Simulation summary

formula, space group, case, experiment, method, remark, result
RbCsO6, Cmmm, -, -, MACE-MPA-0 (machine-learned potential), doubtful: it relaxed to a cell whose proportions differ from the given one's by over 8%, volume 21.2 Å³/atom
CuSnF6, P-31c, -, -, r2SCAN+rVV10, -, electron spin polarization in an energy window around EF -100 %; maximum atom-resolved spin moment 0.821 Bohr magnetons
Ag2Cr2TiSe6, P-31m, -, -, PBEsol, -, cell parameter a 6.260 Å; c lattice constant 6.494 Å; density 6.341 g cm⁻³; average nearest-neighbor distance ⟨dNN⟩ 2.574 Å
In4SiS4, Cc, -, -, PBEsol, doubtful, electron effective mass m* 0.24 m_0
B1 scandium monophosphide, -, -, -, BLYP, -, isotropic shear modulus μ (Hill approximation) 59.92 GPa; E_Hill 146.3 GPa; elastic modulus C11 185.0 GPa; elastic modulus C12 38.73 GPa; elastic modulus C44 52.44 GPa; Poisson's ratio (Voigt–Reuss–Hill average) 0.221
ScInN2, P3m1, -, -, SevenNet-l3i5 (machine-learned potential), -, elastic modulus C44 59.11 GPa; Poisson's ratio (Voigt–Reuss–Hill average) 0.344; polycrystalline longitudinal sound velocity 5.306 km s⁻¹; vt (polycrystal) 2.591 km s⁻¹; θD from elastic constants 351.4 K
C4H6N2Se3, P21/c, -, -, r2SCAN+D4, -, computed Eg^dir 2.586 eV
rock-salt aluminium nitride, -, -2% uniaxial strain along [110], unstrained AlN (P63mc): volume 10.43 Å³/atom (diffraction), PET-MAD-S 1.6 (machine-learned potential), -, volume 8.1 Å³/atom